{"formula": "In₃PAs₂", "sg": "Cmc2₁", "experimental value": "In3PAs2 (alloy, F-43m): band gap 0.7 eV (0 K, transmission edge and photoluminescence)", "xc": "B3LYP", "calculated band gap [eV]": 1.0}
{"formula": "ordered Sr₀.₅Ca₀.₅Bi₂O₄", "sg": "Cm", "case": "-1.2% biaxial strain in the (100) plane", "xc": "HISS", "calculated band gap [eV]": 4.3}
{"formula": "HfZnNiAl", "sg": "P6₃mc", "xc": "HSE12s", "calculated band gap [eV]": 0.0}
{"formula": "KFe₂IO₆", "sg": "R3", "xc": "HISS", "calculated band gap [eV]": 4.5}
{"formula": "Si2CGe", "sg": "P3m1", "xc": "HSEsol+SOC", "calculated band gap [eV]": 0.0}
{"formula": "Ti₂Pt₂GaSb", "sg": "I4̄2d", "xc": "PBEsol", "calculated band gap [eV]": 0.7}
{"formula": "LiBeSb", "sg": "P6₃mc", "xc": "PBEsol", "calculated band gap [eV]": 0.8}
{"formula": "B₅N₃PAs", "sg": "Imm2", "case": "at 6 GPa", "xc": "PBE0", "calculated band gap [eV]": 2.0}
{"formula": "RbCsMgBrCl₃", "sg": "I4mm", "case": "+1% biaxial strain in the (001) plane", "xc": "HSE06", "calculated band gap [eV]": 5.7}
{"formula": "BrI", "sg": "Cmcm", "xc": "rVV10", "calculated band gap [eV]": 0.9}
{"formula": "MgCd₂WO₆", "sg": "R3", "case": "+3% shear strain between [0001] and [11-20]", "xc": "evGW0@r2SCAN", "calculated band gap [eV]": 4.1}
{"formula": "B2 cobalt aluminide", "sg": "Pm3̄m", "case": "+4.5% shear strain between [001] and [110]", "experimental value": "unstrained CoAl (Pm-3m): band gap 0 eV (metallic, no gap)", "xc": "r²SCAN", "calculated band gap [eV]": 0.0}
{"formula": "silver aluminum sulfide", "sg": "P3m1", "case": "-1.6% biaxial strain in the (11-20) plane", "experimental value": "unstrained AgAlS2 (I-42d): band gap 3.13 eV (single crystal, room-temperature gap)", "xc": "HSE06", "calculated band gap [eV]": 2.8}
{"formula": "SrSiAsP", "sg": "I2₁2₁2₁", "xc": "PBEsol", "calculated band gap [eV]": 0.8}
{"formula": "Ga₃AlBP₅", "sg": "R3m", "case": "-1.5% uniaxial strain along [11-20]", "xc": "HSE06", "calculated band gap [eV]": 1.5}
{"formula": "HfZrSe2Te2", "sg": "P-3m1", "xc": "HSE12", "calculated band gap [eV]": 0.0}
{"formula": "Sn2O3", "sg": "P21/c", "case": "-2.25% biaxial strain in the (001) plane", "xc": "RS-DDH", "calculated band gap [eV]": 2.4}
{"formula": "ordered K₀.₄Li₀.₆I", "sg": "C2/m", "xc": "r²SCAN", "calculated band gap [eV]": 4.6}
{"formula": "BeMgCd2Te4", "sg": "P-42m", "xc": "HSE06", "calculated band gap [eV]": 2.3}
{"formula": "CaYCu₂Ga₄", "sg": "Amm2", "xc": "HSE06", "calculated band gap [eV]": 0.0}
{"formula": "B₃N₂P", "sg": "C222", "case": "at 1.5 GPa", "xc": "GFN1-xTB (tight binding)", "calculated band gap [eV]": 3.6}
{"formula": "LaAg₅", "sg": "F4̄3m", "xc": "WC", "calculated band gap [eV]": 0.0}
{"formula": "perovskite KMgF3", "sg": "Pm-3m", "case": "+3.38% shear strain between [001] and [110]", "xc": "HSE06", "calculated band gap [eV]": 9.4}
{"formula": "LaZnAl", "sg": "Imm2", "xc": "rVV10", "calculated band gap [eV]": 0.0}